Task: estimate the HSEsol result for Ti3SiO in Cmcm.
Answer: density of states within about 0.4 eV of the Fermi level 0.318 states/eV per atom

Q: What does HSE06 give for a neutral As vacancy in Ga4PAs2Sb in Amm2 (32-atom cell)?
A: The calculated gap between filled and empty levels is 0.000 eV.

Task: estimate the PBEsol result for the (001) surface of Na2IrO4 in C2/m (15.7 Å film).
Answer: net moment 0.10 μB per atom

Q: What does LDA give for the SrAl2As2 (11-20) surface in P63/mmc (6.0 Å thick film)?
A: The calculated band gap is 0.00 eV.

Q: What does HSE06+D3 give for a sheet of AgHS in Aem2 (1 layer)?
A: The ionization potential is 6.18 eV.

Q: What does HSE03 give for a neutral rhodium-on-platinum antisite (RhPt) in Rh2Pt in Pnma (calculated in a cell of 24 atoms)?
A: The density of states within about 0.4 eV of the Fermi level is 1.195 states/eV per atom.

Q: What does WC give for a neutral Zn vacancy in ZnWF6 in R-3 (32-atom cell)?
A: The density of states within about 0.4 eV of the Fermi level is 0.931 states/eV per atom.

Q: What does PBEsol give for the NbCrTe5 (0 1 0) surface in P21/m (5.7 Å thick film)?
A: The net moment is 0.43 μB per atom.

Q: What does HSE06@PBE give for the wurtzite cadmium(II) selenide (10-10) surface in P63mc (3.7 Å thick film)?
A: The electron affinity is 3.65 eV.
In the lab, CdSe (P63mc) shows an electron affinity of 4.87 eV (photoemission ionisation energy minus band gap).

Task: estimate the PET-OMat-S (machine-learned potential) result for the Ta4Pd (0 1 0) surface in Fmmm (9.0 Å thick film).
Answer: surface energy 2.25 J/m²

Task: estimate the PET-OMat-S (machine-learned potential) result for Au12In3Sb in Fmm2.
Answer: elastic Debye temperature 116.2 K

Task: estimate the HSE06 result for a copper atom occupying a palladium lattice site (CuPd) (4-fold site) in La2Pd3AgP4 in C222 (1 in every 9 substituted).
Answer: substitution energy 0.87 eV

Q: What does r2SCAN give for a barium atom occupying a strontium lattice site (BaSr) in Sr2CoPdN in P4/mmm (1 in every 12 substituted)?
A: The substitution energy is 0.27 eV.

Task: estimate the HSE06 result for the InGa2BAs4 (11-20) surface in R3m (7.8 Å thick film).
Answer: ionization potential 5.22 eV

Q: What does HSE12s give for an arsenic atom occupying a tin lattice site (AsSn) (site 4 of 6) in AuCuInSn3 in P3m1 (1 in every 18 substituted)?
A: The density of states within about 0.4 eV of the Fermi level is 0.347 states/eV per atom.

Q: What does r2SCAN give for ordered Zr0.125Ti0.875N in Cmmm?
A: The lattice constant a is 6.064 Å, the lattice constant b is 8.562 Å and the lattice constant c is 6.062 Å.

Q: What does rev-vdW-DF2 give for NbWSe4 in Cm?
A: The density of states within about 0.4 eV of the Fermi level is 0.429 states/eV per atom.

Q: What does r2SCAN give for the SC16 gallium(III) arsenide (0 0 1) surface (10.4 Å thick film)?
A: The calculated smallest direct gap is 0.894 eV.
In experiments on bulk GaAs (cubic, F-43m), the band gap is 1.42 eV (direct).

Task: estimate the PBEsol+DMFT result for Nb6AlSn in Pm-3.
Answer: calculated band gap 0.00 eV

Task: estimate the SevenNet-0+D3(BJ) (machine-learned potential) result for a two-dimensional (2D) nanosheet of ZrP2O6F2 in P-3m1 (number of layers: 1).
Answer: energy of formation -2.70 eV per atom

Q: What does PBEsol give for Zr6Ti12O in R-3m?
A: The volume is 17.8 Å³ per atom.

Task: estimate the rVV10 result for a gallium atom occupying a selenium lattice site (GaSe) (site 2 of 2) in 3R-indium(II) selenide (1 in every 14 substituted).
Answer: calculated gap between filled and empty levels 0.000 eV

Task: estimate the PET-OMat-S (machine-learned potential) result for Ni10InSn5 in Immm.
Answer: energy of formation -0.11 eV per atom

Task: estimate the r2SCAN result for HfPtCuIn in F-43m.
Answer: energy of formation -0.62 eV per atom